First-principles data

Compound & Space group & System & Method & Remark & Result & experiment \\
\hline
L12 FeCu3 & Pm-3m & - & optB88-vdW & not the ground state; without LO-TO splitting & highest phonon wavenumber at q = 0 (without LO–TO splitting) 240 1/cm & - \\
InGaS$_{2}$ & - & sheet & revTPSS & - & theoretical VBM–CBM gap 2.0 eV & - \\
PbSiCSn & #160 & - & rev-vdW-DF2 & - & mass density 7.279 g cm⁻³; average distance from each atom to its closest neighbor 2.389 Å; cell length a 3.309 Å; c 52.84 Å; mean first-shell distance ⟨R⟩ for the Pb site 3.175 Å & - \\
In$_{4}$AsSb$_{3}$ & #115 & under an applied pressure of 3 GPa & DFT-HSE06 & - & theoretical E$_{g}$^dir 0.152 eV & - \\
La2InFeO6 & R-3 & - & DFT-r2SCAN & - & largest on-site spin moment 4.108 μ_B & - \\
Mg$_{2}$CuGe & #216 & - & DFT-r2SCAN & - & mean atomic volume 17 Å³/atom & - \\
MgSc$_{6}$HfO$_{12}$ & #5 & (001)-plane biaxial strain: -0.5% & PW91 & - & electron effective mass 0.80 mₑ & - \\
Sr$_{2}$NiGaF$_{9}$ & #4 & - & PBE+U & - & total magnetic moment per atom 0.2 μB per atom & - \\
Co$_{6}$HfZr$_{2}$Si$_{6}$ & #12 & (001)-plane biaxial strain: +0.8% & CHGNet 0.3.0 (machine-learned potential) & - & mean atomic volume 14 Å³/atom & - \\
GaAl$_{3}$N$_{4}$ & #215 & - & PBE0 & - & theoretical VBM–CBM gap 5.4 eV & Al0.75Ga0.25N (alloy, wurtzite, P63mc): band gap = 5.25 eV (film, 300 K, deep-UV photoluminescence) \\
rock-salt lithium chloride & - & under uniaxial strain of +2% in the [111] direction & GW (G0W0@LDA) & - & theoretical E$_{g}$^dir 8.858 eV & unstrained LiCl (NaCl structure, Fm-3m): band gap = 9.4 eV \\
Cu$_{2}$TaNbO$_{6}$ & #146 & under an applied pressure of 6 GPa & HSEsol & - & theoretical VBM–CBM gap 1.7 eV & - \\
TaV$_{2}$NbSi$_{4}$ & #47 & under an applied pressure of 12 GPa & WC & - & density of states N(E) averaged over approximately E$_{F}$ ± 0.2 eV 0.613 states/eV per atom & - \\
KLaHfSnO$_{6}$ & #99 & - & vdW-DF-C09 & - & theoretical E$_{g}$^dir 3.064 eV & - \\
Pt$_{3}$SSe$_{5}$ & #156 & - & MACE-MPA-0 (machine-learned potential) & doubtful: it includes the strain energy of another functional's geometry & heat of formation -0.3 eV/atom & - \\
Sb$_{2}$Se & #141 & - & PET-OMAD-S (machine-learned potential) & - & heat of formation -0.1 eV/atom & - \\
zinc-blende NbN & F-43m & - & DFT-r2SCAN & - & density of states N(E) averaged over approximately E$_{F}$ ± 0.2 eV 0.679 states/eV per atom; mean Fermi speed 3.816 10⁵ m/s; energy difference ΔE vs. the rock salt (B1) structure 241.6 meV atom⁻¹ & - \\
Ru4GeSi3 & R3 & +4.5% uniaxial strain along [0001] & SCAN & - & theoretical E$_{g}$^dir 0.257 eV & - \\
MgSbF5 & P21/c & +1.6% biaxial strain in the (010) plane, other dimensions held & DFT (LDA) & - & electron effective mass 0.88 mₑ & - \\
Ba2TiRuO6 & P4/mmm & -2% biaxial strain in the (001) plane & DFT-r2SCAN & - & density of states N(E) averaged over approximately E$_{F}$ ± 0.2 eV 0.143 states/eV per atom; spin polarization ratio near the Fermi energy -36.72 %; largest on-site spin moment 1.329 μ_B & - \\
Ru5Co3Al8 & Pmmm & - & DFT-r2SCAN & - & density of states N(E) averaged over approximately E$_{F}$ ± 0.4 eV 0.525 states/eV per atom & - \\
AgCrP2Se6 & - & sheet & DFT (LDA) & - & theoretical VBM–CBM gap 0.8 eV & - \\
Mo2VReS8 & P-6m2 & - & vdW-DF-C09 & - & theoretical VBM–CBM gap 0.0 eV & - \\
cesium silver antimony bromide & #225 & at the lattice parameters of Cs$_{2}$AgSbI$_{6}$ & DFT-PBE & - & m$_{h}$* (harmonic average over directions) 0.646 mₑ & - \\
Si5Ge3 & P-43m & - & DFT-PBEsol & - & cell length a 5.512 Å; mass density 3.553 g cm⁻³; average distance from each atom to its closest neighbor 2.375 Å; smallest first-neighbour distance of silicon 2.363 Å; longest Si–X distance (X = first-shell neighbor) 2.395 Å & - \\
CuAu-ordered GaAlAs2 & P-4m2 & - & DFT-PBE & without LO-TO splitting & highest phonon wavenumber at q = 0 (without LO–TO splitting) 358 1/cm & - \\
Ni$_{4}$TiSnO$_{8}$ & #216 & - & rigid-ion Morse (force field) & not the ground state & softest optical mode frequency at q = 0 (negative if unstable) 144.3 1/cm & - \\
Al$_{3}$As$_{2}$Sb & #119 & - & SevenNet-l3i5 (machine-learned potential) & - & C$_{44}$ 32.97 GPa & - \\
GePbCSn & #160 & - & DFT-PBE & - & mean atomic volume 23 Å³/atom & - \\
Ba$_{3}$Mo$_{2}$O$_{7}$ & #139 & (110)-plane biaxial strain: -2% & DFT-PBEsol & - & out-of-plane strain ε$_{⊥}$ for the (110) orientation 1.591 % & - \\
Al$_{3}$NPSb & #8 & under uniaxial strain of +1.5% in the [100] direction & PBEsol+D3 & - & density of states N(E) averaged over approximately E$_{F}$ ± 0.2 eV 0.166 states/eV per atom & - \\
K3BaSe2I & P4/mmm & on the lattice of K3BaSe2Br & B3LYP & - & theoretical VBM–CBM gap 2.1 eV & - \\